DFT results

rhombohedral BaNiCu2 [R-3m], (11-20)-oriented surface, slab thickness = 6.2 Å / HSE06 / calculated E_gap 0.00 eV
SrAgCu [P-6m2] / PET-OMAD-S (machine-learned potential) / G_VRH 19.70 GPa / modulus of elasticity (Hill average) 51.68 GPa / c11 86.38 GPa / c12 49.41 GPa / c13 30.17 GPa / c33 48.39 GPa
tetragonal La2Zr2O5Te2 [I4/mmm] / HSE06 / calculated maximum gap around the Fermi energy 1.854 eV / calculated HOMO-LUMO gap 1.854 eV
tetragonal La4HfAs5 [I4] / PBEsol / atomic volume 26.3 Å^3/atom
tetragonal ordered Mg0.4Zn0.6S [I-4m2], (1 0 0)-oriented surface, slab thickness = 3.9 Å / HISS / electron affinity 2.86 eV
ZrNiGe [Pnma], (010) surface, 5.8 Å film / r2SCAN+rVV10 / WF 4.36 eV
orthorhombic WSnS3Te [Imm2], (1 1 0)-oriented surface, slab thickness = 10.5 Å / MVS / WF 5.16 eV
tetragonal Ta5Nb4Pd [P4/mmm], (1 1 0)-oriented surface, slab thickness = 9.3 Å / r²SCAN / N(E) within ~0.2 eV of E_F 1.011 states/eV per atom
orthorhombic Ba5GaSi2 [Fmmm] / r²SCAN / N(E) within ~0.4 eV of E_F 0.836 states/eV per atom
triclinic In3Al3N4P2 [P1], neutral Al vacancy (site 2 of 3), 24-atom host supercell / r²SCAN / net spin magnetisation per cell 1 μ_B / max. atomic spin moment m_s 0.180 μ_B
InSbS [C2/m], sheet, 4 layers / optB86b-vdW / valence band maximum below the vacuum level 5.25 eV
cubic YbIr2 [Fd-3m], Sc atom occupying an Yb lattice site, substituted fraction x = 1/8 / r²SCAN / N(E) within ~0.4 eV of E_F 0.709 states/eV per atom
monoclinic MoAl5 [C2/c], Sb atom occupying a Mo lattice site, substituted fraction x = 1/6 / r2SCAN+SOC / N(E) within ~0.4 eV of E_F 0.350 states/eV per atom
monoclinic Pb4SeS2 [C2/m] / HSE06 / calculated E_gap 0.00 eV
La2RhSn4 [Amm2], (110) surface, 8.1 Å film / BEEF-vdW / WF 3.74 eV
orthorhombic AgCu6 [Immm], (0 1 0)-oriented surface, slab thickness = 8.7 Å / PBEsol / calculated E_gap 0.00 eV
orthorhombic Ti3MoC3 [Cmcm], (0 0 1)-oriented surface, slab thickness = 6.4 Å / r²SCAN / avg. NN distance r_NN 2.085 Å / slab thickness d between the centres of the outermost atoms 4.510 Å / minimum distance between any two atoms 2.053 Å
tetragonal ScCo2BSi [I4mm], (1 0 0)-oriented surface, slab thickness = 5.4 Å / r²SCAN / E_surf 2.66 J/m^2
monoclinic Hf2TiGeO8 [P2/m], Nb atom occupying a Hf lattice site, substituted fraction x = 1/4 / HSE06 (remark: doubtful: the run may have ended in a false, metastable or unconverged electronic or spin state) / calculated maximum gap around the Fermi energy 3.101 eV / calculated HOMO-LUMO gap 0.000 eV / net spin magnetisation per cell 0.000 μ_B / max. atomic spin moment m_s 0.011 μ_B
monoclinic Ti6N5 [C2/m] / MVS / N(E) within ~0.4 eV of E_F 0.405 states/eV per atom
monoclinic Mg2VI6 [C2/m] / r2SCAN+D3(BJ) / hole effective mass (harmonic mean over directions) 2.901 m₀ / max. atomic spin moment m_s 2.794 μ_B
cubic Rb2TiF6, neutral interstitial O, 36-atom cell, μ_i = μ_i(pure element) / HSE06 (remark: doubtful: it includes the strain energy of another functional's geometry) / energy of formation 2.76 eV
tetragonal BaMoO4, (0 0 1)-oriented surface, slab thickness = 9.5 Å / r2SCAN+rVV10 / calculated E_gap 4.40 eV [experiment: BaMoO4 (I41/a): optical gap 4.43 eV (at an unstated temperature, by optical absorption, on a single crystal)]
monoclinic Ag2Te2Se [C2/m] / PBEsol / bulk modulus B_0 63 GPa
trigonal SrInP [P3m1], neutral P vacancy, 27-atom host supercell / r2SCAN+rVV10 (remark: doubtful) / net spin magnetisation per cell 0.244 μ_B / max. atomic spin moment m_s 0.011 μ_B
triclinic Hf2S2SeTe [P1], neutral interstitial Li, 24-atom host supercell / HSE06+D3(BJ) / N(E) within ~0.4 eV of E_F 0.222 states/eV per atom
monoclinic ordered InAs0.6Sb0.4 [C2/m], (1 0 0)-oriented surface, slab thickness = 9.3 Å / HSE06 / calculated E_gap 0.00 eV [experiment: InAs0.6Sb0.4 (random alloy without CuPt ordering, F-43m): band gap 0.12 eV (film, 13 K, photoluminescence)]
trigonal Rb2PuCl6 [P-3m1], (10-10)-oriented surface, slab thickness = 6.3 Å / HSE06 / valence band maximum below the vacuum level 7.06 eV
CaMg2Au2 [I4/mmm] / LDA / N(E) within ~0.4 eV of E_F 0.446 states/eV per atom
Mg2Cd2S3Se [Cm], neutral Mg vacancy (next to 4 S), 32-atom cell / r²SCAN / net spin magnetisation per cell 1.974 μ_B / max. atomic spin moment m_s 0.432 μ_B
tetragonal NbSiSe [P4/nmm], nanosheet, N = 3 layers / r²SCAN / N(E) within ~0.2 eV of E_F 0.384 states/eV per atom
Bi4TeS5 [Pmn21] / HSE06+D3 / alloy formation enthalpy from the Pnma parent compounds Bi2S3 and Bi2Te3 28.31 meV per atom